crystal	symmetry	case	theory	result	measured
HgIn4Te3(10-1) slab	No. 13	-	the study of adsorption in HSE06+D4 (starting from r2SCAN+rVV10's structures)	CO adsorption energy (HSE06+D4) -0.17 eV	-
xenotime yttrium phosphate	-	-	HSE06 hybrid DFT	ion-clamped dielectric constant 3.01; wavenumber of the lowest optical phonon at the Γ point 125 1/cm; highest Γ-point phonon frequency including LO–TO splitting 1202 1/cm	-
CsTaB2O6	No. 31	-	HSE06+D3	theoretical band gap Eg 5.0 eV	-
RaSr3Zr4O12	I4mm	-	r2SCAN+rVV10	magnetic moment per atom 0.0 Bohr magnetons per atom	-
CaZnGe	P63/mmc	(10-12) surface	r2SCAN meta-GGA	vacuum work function 3.1 eV	-
NaCuTe	No. 194	-	HSE06 hybrid DFT	theoretical band gap Eg 1.6 eV	-
beta-NiZn(110) slab	No. 221	-	r2SCAN meta-GGA	specific surface energy 1.7 J m-2	-
alpha-tellurium dioxide	No. 92	wavelength: 589	HSE06 with independent particles, at 589 nm	HSE06 refractive index at 589 nm (for photon energies below the direct gap) 2.22; refractive-index anisotropy Δn at 589 nm from the HSE06 electronic structure (when below the direct energy gap) 0.105	-
Fe2Co3Si	No. 65	-	r2SCAN meta-GGA	maximum local magnetic moment 3.11 μB; μ_0M_s 1.86 T; magnitude of the spin polarization at the Fermi level 2 %; energy change from FM to the most stable non-FM ordering 165 meV per magnetic atom	-
MgZr2N3	No. 62	-	r2SCAN meta-GGA	enthalpy of formation -1.7 eV/atom	-
BiSc15Mo8O48	No. 42	-	HSEsol	magnetic moment per atom 0.0 Bohr magnetons per atom	-
KInTe2	No. 140	-	HSE06 hybrid DFT	mean atomic volume 35 Å3/atom	volume 33.78 Å³/atom (296 K, diffraction)
KBaAg2Po4	No. 107	-	r2SCAN meta-GGA	magnetic moment per atom 0.0 Bohr magnetons per atom	-
Tb2PtAl4Si2(101) slab	No. 139	-	r2SCAN meta-GGA	vacuum work function 3.9 eV	-
Sc2ZrN3	No. 164	neutral vacant N site, N-rich chemical potentials	r2SCAN meta-GGA	defect formation energy 4.2 eV	-
LiMnSi2O6	P-1	double counting: following, kelvin: 600	r2SCAN+DMFT at 600 K	relative DMFT spectral weight of the magnetic ions at the poorer gap edge (taken as 0 for no gap or a gap set by a wide band) 73 %	-